Simulation summary

With AM05, we obtain for ScNbRuFe (space group F-43m) a calculated electronic band gap of 0.0 eV.
With HSE06, we obtain for BeAg2SnTe4 (space group I-4) a calculated electronic band gap of 1.2 eV.
With r2SCAN, we obtain for Na4KH5 (space group R-3m) (remark: without LO-TO splitting) a highest Γ-point phonon frequency of 922 cm⁻¹.
Calculations on SrGaAlTeSe3 (space group Aem2) (on the lattice of SrInAlTeSe3) with PBEsol (remark: without LO-TO splitting) yield a highest Γ-point phonon frequency of 370 cm⁻¹.
Calculations on InPS3Se (space group P1) (uniaxially strained by +1.5% along [001]) with GW (G₀W₀@HSE06) yield a calculated minimum vertical band gap of 3.953 eV.
Calculations on Mg4SeO3 (space group Pm-3m) with r2SCAN yield a density ρ of 3.730 g/cc, a mean NN distance of 2.319 Å, a cell parameter a of 4.639 Å, an O–neighbour distance averaged over the 6 closest atoms of 2.319 Å and a Se–neighbour distance averaged over the 6 closest atoms of 2.319 Å.
With rVV10, we obtain for CoRh3Se8 (space group R-3m) a volume per atom of 21 A^3/atom.
With r2SCAN, we obtain for Pd4CuAl3 (space group P4/mmm) an electrical resistivity at 300 K of 8 micro-ohm cm.
With r2SCAN, we obtain for Te2SeSO8 (space group Cm) (remark: without LO-TO splitting) a highest Γ-point phonon frequency of 974 cm⁻¹.
Calculations on BaLaAuO4 (space group I4mm) (in the unit cell of BaLaCuO4) with PBEsol (remark: without LO-TO splitting) yield a highest Γ-point phonon frequency of 832 cm⁻¹.
As measured, Cu2S (P21/c) has a band gap of 1.2 eV (indirect). With r2SCAN50, we obtain for Cu2S (space group P43212) a calculated electronic band gap of 4.4 eV.
Calculations on CaIrGaSi (space group R3m) with PET-OMAD-S (machine-learned potential) yield a minimum optical phonon frequency ω_min at the Γ point (imaginary modes negative) of 117.8 cm⁻¹.
With r2SCAN, we obtain for Pb3Sn2S2Se3 (space group R3m) a cell parameter a of 4.266 Å, a c-axis lattice parameter of 52.26 Å and a density ρ of 7.015 g/cc.
With PBEsol, we obtain for Sr2PtZn (space group R3m) a directionally averaged resistivity–mean free path product of 21.41 10⁻¹⁶ Ω m², a ρλ perpendicular to the c-axis of 21.68 10⁻¹⁶ Ω m², a ρ_0 × λ (∥ c) of 20.90 10⁻¹⁶ Ω m², a Poisson's ratio from the Hill-averaged bulk and shear moduli of 0.328, a polycrystalline longitudinal sound velocity of 2.697 km/s and a transverse elastic wave velocity in the polycrystal of 1.363 km/s.
With SCAN, we obtain for BaLaAu2As2 (space group P-3m1) an average DOS within approximately ±0.2 eV of the Fermi level of 0.423 states/eV per atom.
Calculations on Ruddlesden-Popper Ba2SnO4 (space group I4/mmm) (+0.8% biaxial strain in the (001) plane) with PBEsol yield an energy difference ΔE with respect to the unstrained lattice of 1.235 meV per atom and an average in-plane stress (σ_xx + σ_yy)/2 (tensile > 0) of 1.500 GPa.
With HISS, we obtain for In6As2PSb3 (space group C2/m) a volume per atom of 25 A^3/atom.
Calculations on CdHgZn2Te3Se (space group Cm) with PET-OMat-S (machine-learned potential) yield a bulk modulus of 40 GPa.
Calculations on InGa2Al2As5 (space group R3m) with optB88-vdW (remark: doubtful: it includes the strain energy of another functional's geometry) yield a formation enthalpy of -0.4 eV per atom.
Calculations on SiSn (space group P63mc) (+2% biaxial strain in (0001), no Poisson relaxation) with PBEsol yield an energy difference ΔE with respect to the unstrained lattice of 9.954 meV per atom and an average in-plane stress (σ_xx + σ_yy)/2 (tensile > 0) of 2.800 GPa.
Calculations on Ti2VPd (space group P42/mmc) with OFR2 yield a volume per atom of 15 A^3/atom.
When ZnV2O6 (C2/m) is measured, the smallest direct gap is 2.6 eV (powder, diffuse reflectance). Calculations on ZnV2O6 (space group Amm2) with OFR2 yield a calculated minimum vertical band gap of 1.629 eV.
Calculations on KRb3Pd2H4 (space group Amm2) (-1.6% uniaxial strain along [010]) with PBEsol yield a minimum optical phonon frequency ω_min at the Γ point (imaginary modes negative) of 36.09 cm⁻¹.
Calculations on MgSnF6 (space group P312) with r2SCAN (remark: without LO-TO splitting) yield a highest Γ-point phonon frequency of 604 cm⁻¹.